triclinic C<sub>7</sub>H<sub>5</sub>NO<sub>5</sub>Sr [No. 2], free holes by r2SCAN + spin-orbit coupling (remark: The holes are so heavy that they may hop rather than move in bands, which the calculation assumes) => Seebeck coefficient at 300 K (doping 1e+18 per cm³) 722 μV/K, Seebeck coefficient at 300 K (doping 1e+19 per cm³) 524 μV/K, Seebeck coefficient at 300 K (doping 1e+20 per cm³) 325 μV/K, Seebeck coefficient at 300 K (doping 1e+21 per cm³) 128 μV/K
rhombohedral Bi<sub>2</sub>TeSe<sub>2</sub> [No. 160] by r2SCAN+rVV10 => nearest neighbours (Bi–Se) 2.87 Å, nearest neighbours (Bi–Te) 3.02 Å
Ge2OF2 [C2/m], electrons by r2SCAN + spin-orbit coupling => Seebeck coefficient at 300 K (doping 1e+18 per cm³) -630 μV/K, Seebeck coefficient at 300 K (doping 1e+19 per cm³) -433 μV/K, Seebeck coefficient at 300 K (doping 1e+20 per cm³) -243 μV/K, Seebeck coefficient at 300 K (doping 1e+21 per cm³) -98 μV/K
orthorhombic Sr<sub>2</sub>SnTe<sub>3</sub> [No. 71], free holes by HSE06 + spin-orbit coupling => highest power factor over relaxation time (300 K) 49 ×10¹⁰ W/(m K² s), highest power factor over relaxation time (600 K) 71 ×10¹⁰ W/(m K² s), highest power factor over relaxation time (900 K) 80 ×10¹⁰ W/(m K² s)
tetragonal Zr<sub>2</sub>TiNi<sub>4</sub>Sb<sub>4</sub> [No. 121] by r2SCAN => highest phonon frequency 271 cm-1, highest longitudinal phonon frequency at gamma 271 cm-1, mean phonon frequency 179 cm-1, Debye temperature of the mean phonon frequency 344 K, widest phonon gap 0 cm-1, zero point energy 33.3 meV/atom
pyrochlore Gd<sub>2</sub>Hf<sub>2</sub>O<sub>7</sub> by r2SCAN => formation energy -3.80 eV per atom
Cd(C4H3N2Cl)2(SCN)2 [P-1], electrons by r2SCAN + spin-orbit coupling => highest power factor over relaxation time (300 K) 6.0 ×10¹⁰ W/(m K² s), highest power factor over relaxation time (600 K) 10 ×10¹⁰ W/(m K² s), highest power factor over relaxation time (900 K) 12 ×10¹⁰ W/(m K² s)
monoclinic Pb<sub>2</sub>As<sub>3</sub>O<sub>6</sub>Br [No. 11], free holes by HSE06 + spin-orbit coupling => Seebeck coefficient at 600 K (doping 1e+18 per cm³) 717 μV/K, Seebeck coefficient at 600 K (doping 1e+19 per cm³) 519 μV/K, Seebeck coefficient at 600 K (doping 1e+20 per cm³) 322 μV/K, Seebeck coefficient at 600 K (doping 1e+21 per cm³) 140 μV/K
orthorhombic Rb<sub>2</sub>CuVS<sub>4</sub> [No. 70] by r2SCAN+rVV10 => volume 25.9 Å³ per atom [lab value: volume 26.55 Å³/atom (293 K, diffraction)]
rhombohedral In<sub>7</sub>Te<sub>10</sub> [No. 155], free holes by HSE06 => Seebeck coefficient at 300 K (doping 1e+18 per cm³) 640 μV/K, Seebeck coefficient at 300 K (doping 1e+19 per cm³) 441 μV/K, Seebeck coefficient at 300 K (doping 1e+20 per cm³) 239 μV/K, Seebeck coefficient at 300 K (doping 1e+21 per cm³) -2 μV/K
rhombohedral Sr<sub>2</sub>CuO<sub>2</sub>Br [No. 166], for T = 600 K by r2SCAN => median free path (heat carriers) 9.1 nm, median speed (heat carriers) 2.0 km/s, median lifetime (heat carriers) 4.3 ps
orthorhombic Sr<sub>3</sub>Ga<sub>2</sub>P<sub>4</sub> [No. 58], free holes by r2SCAN + spin-orbit coupling (remark: The undoped crystal's own electrons and holes change the coefficient by 10 μV/K or more up to 10¹⁹ per cm³ at 900 K, and the second set's often at heavier doping and lower temperature too. Those values hang on the gap, and on giving electrons and holes the same relaxation time. r2SCAN usually makes a gap too narrow. HSE06 gives these bands a gap of 1.20 eV) => highest power factor over relaxation time (300 K) 7.3 ×10¹⁰ W/(m K² s), highest power factor over relaxation time (600 K) 16 ×10¹⁰ W/(m K² s), highest power factor over relaxation time (900 K) 23 ×10¹⁰ W/(m K² s)
tetragonal Zr<sub>2</sub>Ga [No. 140] by r2SCAN => electron phonon coupling lambda 0.54, three lowest branches share of lambda 25 %, superconducting temperature 1.7 K, superconducting temperature anisotropic 1.8 K, superconducting temperature by McMillan's formula 1.8 K, superconducting temperature by Allen and Dynes formula 1.9 K [lab value: superconducting temperature 0.38 K (C16)]
orthorhombic MgSnN<sub>2</sub>, free holes by r2SCAN + spin-orbit coupling => highest power factor over relaxation time (300 K) 11 ×10¹⁰ W/(m K² s), highest power factor over relaxation time (600 K) 28 ×10¹⁰ W/(m K² s), highest power factor over relaxation time (900 K) 41 ×10¹⁰ W/(m K² s)
cubic LaRhTe [No. 216] by r2SCAN+rVV10 and r2SCAN => largest longitudinal e 0.17 C/m², largest longitudinal d 3.6 pC/N, largest shear d 6.2 pC/N, size of hydrostatic d 0.0 pC/N, largest longitudinal g 18.1 mV m/N, largest thickness coupling k2 0.1 %
wolframite-type GaTaO<sub>4</sub> [No. 13], Ta 4f XPS peak, reference: tantalum, in space group 229 by r2SCAN => binding energy from the valence band top 23.51 eV, binding energy shift 1.91 eV, initial state part of the shift 0.03 eV, screening part of the shift 1.88 eV